formula  symmetry  system  functional  result  observed
Ge2 S3 Sn1  P-3m1, #164  -  WC  E_form -0.34 eV atom⁻¹  -
Al3 Ga1 N3 P1  Pm, #6  -  PET-MAD-S 1.6 (machine-learned potential)  mean atomic volume 12.7 Å³/atom  -
C2H4N2Se2  P21/c, #14  -  r2SCAN meta-GGA  theoretical energy band gap 1.92 eV  -
Ag1 Au1 Ir8  P2/m, #10  -  HSE06 hybrid DFT  density of states N(E) averaged over approximately EF ± 0.2 eV 0.745 states/eV per atom; polycrystalline shear modulus in the Voigt-Reuss-Hill approximation 141.1 GPa; Hill Young's modulus EH 367.0 GPa; νH 0.300; longitudinal wave velocity of the polycrystalline aggregate 4.849 km s⁻¹; shear sound speed (polycrystalline) 2.592 km s⁻¹  -
Co1 Cr1  Pnma, #62  at 10 gigapascals  r2SCAN meta-GGA  lattice constant a 4.246 Å; b lattice parameter 3.915 Å; length of lattice vector c 4.910 Å; ρ 9.028 g/cm³; average nearest-neighbor distance ⟨dNN⟩ 2.390 Å; shortest Cr nearest-neighbour distance 2.390 Å  -
Ga1 In4 P6 Sc1  Pmm2, #25  -  DFT (PBEsol)  conduction-band effective mass 0.16 m0  -
Cu1 Hf1 Ni1 Sn4 Zr1  Pmm2, #25  -  DFT (PBEsol)  E_form -0.38 eV atom⁻¹  -
Al4 Co3 Ni5  P3m1, #156  -  SevenNet-l3i5 (machine-learned potential)  E_form -0.43 eV atom⁻¹  -
sodium hydrosulfide  P21/m, #11  -  DFT (PBEsol)  average distance from the S site to its first coordination shell 1.364 Å  -
Co6 Ta1 W1  Pmm2, #25  (001) biaxial strain, ε = +1%  DFT (PBEsol)  mean atomic volume 11.6 Å³/atom  -
Sb1 Sc4 Se1 Te2  I4/mmm, #139  -  MACE-MPA-0 (machine-learned potential)  incompressibility 64 GPa  -
Ge1 Pd1 Ti1  P-62m, #189  -  HSE12s  mean atomic volume 15.4 Å³/atom  volume 15.52 Å³/atom (293 K, diffraction)